As measured, Sc2O3 (Ia-3) has a band gap of 6.3 eV. At the GLLB-SC level, A-type Sc2O3 shows a calculated lowest direct bandgap of 6.886 eV.
As measured, BaTiO3 (Pm-3m) has a band gap of 3.41 eV (thermal gap from high-temperature equilibrium conductivity (above 600 C), conductivity minimum vs PO2). At the GW (G0W0 from PBE) level, cubic BaTiO3 (Pm-3m, cubic) shows a calculated lowest direct bandgap of 3.184 eV.
According to PBE0@PBE, InAl2N3 (Cmc21) (+1% biaxial strain in the (001) plane) has a calculated lowest direct bandgap of 3.982 eV.
According to DFT-PBE, magnesium zinc oxide (MgZn5O6) (P3m1, trigonal) has a calculated lowest direct bandgap of 1.007 eV.